formula; space group; functional; volume [Å³/atom]; expt.
Ti6C3P; P21/m; r2SCAN; 12.4; -
UCaNa2Te4; No. 10; r2SCAN+rVV10; 31.9; -
Cu3BaGe2; No. 12; r2SCAN; 19.0; -
FeRu2(CO)6Cl6·8H2O; No. 2; r2SCAN+U+rVV10; 12.6; volume 13.17 Å³/atom (150 K, diffraction)
SnNi2Zr2Sb; No. 122; r2SCAN; 19.0; -
GaBa2Si3; No. 69; r2SCAN; 25.8; -
GaCo2MnN; No. 123; r2SCAN; 10.9; -
RbK2MnBr6; P21/c; r2SCAN+U+rVV10; 33.1; -
Rh8Sc; No. 139; r2SCAN; 14.3; -
IrMgP; No. 189; r2SCAN; 14.6; -
Tl2RbAsBr6; No. 148; r2SCAN+rVV10; 35.7; -
Sc12HfIn3; P4/mmm; r2SCAN; 23.4; -
Pd7Mn; No. 65; r2SCAN; 14.9; -
ZnPt6Ba2P; No. 166; r2SCAN; 21.1; -
NiFeTa4; No. 97; r2SCAN; 15.4; -
In5Pt2La; No. 71; r2SCAN; 23.0; -
Zn2SrCl6; No. 15; r2SCAN+rVV10; 25.6; -
V2NiTe6; No. 12; r2SCAN+rVV10; 25.1; -
Ra2LaC3O9F; No. 11; r2SCAN; 14.3; -
NaV3(SO4)2(OH)6; R-3m; r2SCAN+U; 9.9; volume 9.90 Å³/atom (217 K, diffraction)
SnGaNb6; No. 38; r2SCAN; 18.0; -
RhMo2V5; No. 139; r2SCAN; 13.8; -
La3Ru2Ga3; C2/m; r2SCAN; 23.4; -
RhCu3Ba2F12; No. 166; r2SCAN+U; 14.5; -